First-principles data

compound	symmetry	system	theory	volume [Å³/atom]	measured
Pt3AgRu4	P2/m	-	PET-OMat-S (machine-learned potential)	15	-
BaAlGe	P-6m2	-	rev-vdW-DF2	29	-
Zn2Ni12CuAg	Cmmm	-0.75% biaxial strain in the (001) plane	GGA-PBEsol	11	-
Ti3Cr5	Im-3m	-	PET-OMat-S (machine-learned potential)	14	-
Cu3SbS4	P-43m	-1% isotropic strain within the (110) plane	GGA-PBEsol	19	unstrained Cu3SbS4 (I-42m): volume 19.49 Å³/atom (diffraction)
Ag2SbAsSe4	Imma	-	PET-MAD-S 1.6 (machine-learned potential)	23	-
ScAgCr2O8	I-4m2	pressurized to 4 GPa	HSE	12	-
C32H16O6	P21/c	-	rVV10	10	volume 10.56 Å³/atom (diffraction)
MgSiO3	Pbca	-	r²SCAN	10	volume 10.41 Å³/atom (diffraction)
Mg4Au3Al	R-3m	-	GGA-PBEsol	18	-
Lu3CuO6	P-1	-	GGA-PBEsol	12	-
Mg2AgAu3Cu10	Cm	-	r²SCAN	14	-
Pt2AuCu2Pd3	C2/m	+3.6% uniaxial strain along [010]	EAM (force field)	14	-
ordered HfSi0.5Ge0.5O4	Cmmm	-	MACE-MPA-0 (machine-learned potential)	11	-
In4BPSb4	R3m	-	HSE	30	-
ordered Mg0.5Cd0.25Zn0.25O	P3m1	-	GGA-PBEsol	13	-
δ-NbNi3	-	-	optB88-vdW	12	volume 12.32 Å³/atom (diffraction)
Xe	Im-3m	pressurized to 4.5 GPa	rVV10	41	-
MnO2	Pnnm	+1% isotropic strain within the (001) plane	PET-OMat-S (machine-learned potential)	10	unstrained MnO2 (P42/mnm): volume 9.30 Å³/atom (diffraction)
β-O	-	-	MACE-MPA-0+D3(BJ) (machine-learned potential)	20	-
Nb2TaAl	P4/mmm	-	GGA-PBEsol	17	-
Ti2MoGe2Si4	C222	-	PET-OMat-S (machine-learned potential)	15	-
ordered CaTe0.75S0.25	Pm-3m	-	GGA-PBEsol	29	-
ordered Mg0.25Cd0.25Zn0.5Te	P3m1	-	GGA-PBEsol	31	-